TiPdCo2Si4 in Pm (P = 8 GPa) was studied in PBEsol, where its length of lattice vector a equals 4.424 angstrom, its lattice parameter b equals 3.777 angstrom, its unit cell dimension c equals 5.777 angstrom, its density equals 6.623 g/cc, its average nearest-neighbour interatomic distance equals 2.328 angstrom and its average nearest-neighbor distance at the 16-coordinate Ti site equals 2.841 angstrom.
MoSTe in P6_3mc was studied in PBE+D3(BJ), where its length of lattice vector a equals 3.317 angstrom, its unit cell dimension c equals 12.76 angstrom, its density equals 6.981 g/cc and its average nearest-neighbour interatomic distance equals 2.515 angstrom.
Within r2SCAN, K5NaSe3 in P-62m is found to have a length of lattice vector a of 8.931 angstrom, a unit cell dimension c of 4.739 angstrom, a density of 2.310 g/cc and an average nearest-neighbour interatomic distance of 3.074 angstrom.
GaAlAsSb in R3m was studied in LDA, where its length of lattice vector a equals 4.149 angstrom, its unit cell dimension c equals 20.33 angstrom, its density equals 4.823 g/cc and its average nearest-neighbour interatomic distance equals 2.494 angstrom.
wurtzite SiGe in P63mc was studied in PBE, where its length of lattice vector a equals 3.952 angstrom, its unit cell dimension c equals 6.527 angstrom, its density equals 3.789 g/cc and its average nearest-neighbour interatomic distance equals 2.425 angstrom.
Experimentally, unstrained LaRu3Si2 (P6/mmm) has a = 5.676, c = 3.558 Å (powder XRD at room temperature). Within PBEsol, LaRu3Si2 in P6/mmm (+4.5% biaxial strain in the (0001) plane) is found to have a length of lattice vector a of 5.862 angstrom and a density of 8.379 g/cc.
CuCr4VS8 in F-43m was studied in PBE (remark: not the ground state), where its length of lattice vector a equals 9.962 angstrom, its density equals 3.889 g/cc, its average nearest-neighbour interatomic distance equals 2.326 angstrom, its shortest Cr–X distance (X in the first shell) equals 2.373 angstrom and its d_max from Cr to its first coordination shell equals 2.442 angstrom.
Within PBE+D3(BJ), TaReS2Te2 in P3m1 (-1.5% biaxial strain in the (0001) plane) is found to have a length of lattice vector a of 3.343 angstrom, a unit cell dimension c of 12.60 angstrom, a density of 9.348 g/cc, an average nearest-neighbour interatomic distance of 2.528 angstrom, a shortest Ta–X distance (X in the first shell) of 2.452 angstrom and a d_max from Ta to its first coordination shell of 2.767 angstrom.
Within PBEsol, Na2NbNO6 in R32 (P = 5 GPa) is found to have a length of lattice vector a of 5.354 angstrom, a unit cell dimension c of 14.87 angstrom, a density of 3.358 g/cc, an average nearest-neighbour interatomic distance of 1.656 angstrom, a shortest Na–X distance (X in the first shell) of 2.191 angstrom and a d_max from Na to its first coordination shell of 2.191 angstrom.
Within PBE, Ba3Ti2SnO9 in P4/mmm (P = 4 GPa) is found to have a length of lattice vector a of 4.050 angstrom, a unit cell dimension c of 12.11 angstrom, a density of 6.440 g/cc, an average nearest-neighbour interatomic distance of 2.167 angstrom, a shortest Ti–X distance (X in the first shell) of 1.964 angstrom and a d_max from Ti to its first coordination shell of 2.025 angstrom.
Ge2Al2Te5 in P-3m1 (+1.2% (0001) biaxial strain) was studied in rev-vdW-DF2, where its length of lattice vector a equals 4.153 angstrom, its unit cell dimension c equals 16.68 angstrom, its density equals 5.577 g/cc, its average nearest-neighbour interatomic distance equals 2.873 angstrom, its shortest Te–X distance (X in the first shell) equals 2.748 angstrom and its d_max from Te to its first coordination shell equals 3.025 angstrom.
Ti2TaNbRu4 in P4/mmm (-1% uniaxial strain along [110]) was studied in r2SCAN, where its length of lattice vector a equals 4.389 angstrom, its unit cell dimension c equals 6.267 angstrom, its density equals 10.65 g/cc, its average nearest-neighbour interatomic distance equals 2.692 angstrom, its shortest Ti–X distance (X in the first shell) equals 2.689 angstrom and its d_max from Ti to its first coordination shell equals 2.704 angstrom.
KCoF4 in Amm2 was studied in PBE+U, where its length of lattice vector a equals 3.942 angstrom, its lattice parameter b equals 15.81 angstrom and its unit cell dimension c equals 9.062 angstrom.
Within rVV10, CdSn5O6 in Cmm2 is found to have a length of lattice vector a of 5.505 angstrom, a lattice parameter b of 16.40 angstrom, a unit cell dimension c of 4.821 angstrom, a density of 6.120 g/cc and an average nearest-neighbour interatomic distance of 2.230 angstrom.
Within PBE, Ba2ScTaO6 in P4/mmm (+1.5% (110) biaxial strain) is found to have a length of lattice vector a of 4.152 angstrom, a unit cell dimension c of 8.549 angstrom, a density of 6.722 g/cc, an average nearest-neighbour interatomic distance of 2.202 angstrom, a shortest O–X distance (X in the first shell) of 1.975 angstrom and a d_max from O to its first coordination shell of 2.076 angstrom.
In experiments on BaFI (P4/nmm), the density is 5.45 g/cm³ (Eu-doped). In experiments on unstrained BaFI (PbFCl type, P4/nmm), a = 4.66 Å. Within PBE, matlockite-type BaFI (-2.25% axial strain in the [110] direction) is found to have a length of lattice vector a of 4.562 angstrom, a unit cell dimension c of 8.990 angstrom, a density of 5.028 g/cc, an average nearest-neighbour interatomic distance of 2.989 angstrom, a shortest Ba–X distance (X in the first shell) of 2.695 angstrom and a d_max from Ba to its first coordination shell of 2.695 angstrom.
Within PBE, Ni2Pt2GeSi3 in Pm (-0.8% uniaxial strain along [010]) is found to have a length of lattice vector a of 5.460 angstrom, a lattice parameter b of 3.513 angstrom, a unit cell dimension c of 5.946 angstrom, a density of 9.675 g/cc, an average nearest-neighbour interatomic distance of 2.379 angstrom and a shortest Si–X distance (X in the first shell) of 2.355 angstrom.
Within r2SCAN, CoNi2Cu2 in R3m is found to have a length of lattice vector a of 2.477 angstrom, a unit cell dimension c of 30.81 angstrom, a density of 9.236 g/cc, an average nearest-neighbour interatomic distance of 2.466 angstrom, a shortest Cu–X distance (X in the first shell) of 2.477 angstrom and a d_max from Cu to its first coordination shell of 2.548 angstrom.
HgZn5Te6 in Cm (-2% (100) biaxial strain) was studied in r2SCAN, where its length of lattice vector a equals 7.641 angstrom, its lattice parameter b equals 12.86 angstrom, its unit cell dimension c equals 7.426 angstrom, its density equals 6.219 g/cc, its average nearest-neighbour interatomic distance equals 2.629 angstrom and its shortest Te–X distance (X in the first shell) equals 2.603 angstrom.
Co2Ni2GeSi3 in Pm was studied in PBE, where its length of lattice vector a equals 5.262 angstrom, its lattice parameter b equals 3.209 angstrom, its unit cell dimension c equals 5.884 angstrom, its density equals 6.553 g/cc, its average nearest-neighbour interatomic distance equals 2.297 angstrom and its conventional unit-cell parameter β equals 90.34 degrees.
Sr2MoCrO6 in P-1 was studied in PBE+U, where its length of lattice vector a equals 5.561 angstrom, its lattice parameter b equals 5.581 angstrom and its unit cell dimension c equals 5.619 angstrom.
Experimentally, HfSiO4 (hafnon (zircon type), I41/amd) at ambient pressure has a density of 6.97 g/cm³. Within PBEsol, HfSiO4 in P2/c (P = 8 GPa) is found to have a length of lattice vector a of 5.378 angstrom, a lattice parameter b of 5.300 angstrom, a unit cell dimension c of 5.178 angstrom, a density of 7.077 g/cc, an average nearest-neighbour interatomic distance of 1.801 angstrom and an average nearest-neighbor distance at the 6-coordinate Hf site of 2.031 angstrom.
As measured, LaNiC2 (Amm2) has a = 3.957, b = 4.561, c = 6.199 Å (orthorhombic CeNiC2 type, 300 K, neutron powder diffraction, on the paper's own axes). Within PBEsol, LaNiC2 in Amm2 is found to have a length of lattice vector a of 3.942 angstrom, a lattice parameter b of 4.530 angstrom, a unit cell dimension c of 6.043 angstrom, a density of 6.821 g/cc and an average nearest-neighbour interatomic distance of 1.863 angstrom.
Within r2SCAN, ScAlN2 in Cm (-1.5% uniaxial strain along [001]) is found to have a length of lattice vector a of 5.879 angstrom, a lattice parameter b of 10.13 angstrom, a unit cell dimension c of 4.854 angstrom, a density of 3.445 g/cc, an average nearest-neighbour interatomic distance of 1.935 angstrom and a shortest Sc–X distance (X in the first shell) of 2.057 angstrom.
Al2AsSb in P3m1 was studied in LDA, where its length of lattice vector a equals 4.151 angstrom, its unit cell dimension c equals 13.69 angstrom, its density equals 4.075 g/cc, its average nearest-neighbour interatomic distance equals 2.516 angstrom, its shortest As–X distance (X in the first shell) equals 2.457 angstrom and its d_max from As to its first coordination shell equals 2.510 angstrom.
Experimentally, CoAl (Pm-3m) has a = 2.855 Å (CsCl type) and a density of 6.04 g/cm³. CsCl-type CoAl was studied in PBEsol, where its length of lattice vector a equals 2.830 angstrom, its density equals 6.296 g/cc and its average nearest-neighbour interatomic distance equals 2.451 angstrom.
DyFePb in Pnma was studied in PBE, where its length of lattice vector a equals 7.381 angstrom, its lattice parameter b equals 4.677 angstrom and its unit cell dimension c equals 7.813 angstrom.
Within PBEsol, Na5Cl4Br in R-3m (-1.2% (0001) biaxial strain) is found to have a length of lattice vector a of 3.954 angstrom, a unit cell dimension c of 49.54 angstrom, a density of 2.501 g/cc, an average nearest-neighbour interatomic distance of 2.807 angstrom, a shortest Na–X distance (X in the first shell) of 2.797 angstrom and a d_max from Na to its first coordination shell of 2.903 angstrom.
As measured, GdTaO4 (P2/c) has a = 5.17 Å (on the paper's own axes). Within PBEsol, M'-GdTaO4 (+4.5% (100) biaxial strain) is found to have a length of lattice vector a of 4.987 angstrom, a lattice parameter b of 5.723 angstrom, a unit cell dimension c of 5.576 angstrom, a density of 8.458 g/cc, an average nearest-neighbour interatomic distance of 1.999 angstrom and a shortest O–X distance (X in the first shell) of 1.882 angstrom.
Within PBEsol, InSbS3 in Cm (P = 0.5 GPa) is found to have a length of lattice vector a of 11.51 angstrom, a lattice parameter b of 3.824 angstrom, a unit cell dimension c of 7.280 angstrom, a density of 3.786 g/cc, an average nearest-neighbour interatomic distance of 2.440 angstrom and an average S-site bond length (first coordination sphere) of 2.495 angstrom.
In the lab, unstrained SiC (2H wurtzite, P63mc) shows a density of 3.2 g/cm³ (single crystal, X-ray density, X-ray diffraction). In the lab, unstrained SiC (wurtzite, P63mc) shows a = 3.076, c = 5.048 Å (298 K). wurtzite SiC (-2% axial strain in the [1-100] direction) was studied in PBE, where its length of lattice vector a equals 3.049 angstrom, its unit cell dimension c equals 5.081 angstrom, its density equals 3.217 g/cc, its average nearest-neighbour interatomic distance equals 1.873 angstrom, its shortest Si–X distance (X in the first shell) equals 1.873 angstrom and its d_max from Si to its first coordination shell equals 1.905 angstrom.
Cd2SSe in P3m1 (-0.75% axial strain in the [0001] direction) was studied in PBE, where its length of lattice vector a equals 4.301 angstrom, its unit cell dimension c equals 6.954 angstrom, its density equals 5.007 g/cc, its average nearest-neighbour interatomic distance equals 2.597 angstrom, its shortest Se–X distance (X in the first shell) equals 2.656 angstrom and its d_max from Se to its first coordination shell equals 2.684 angstrom.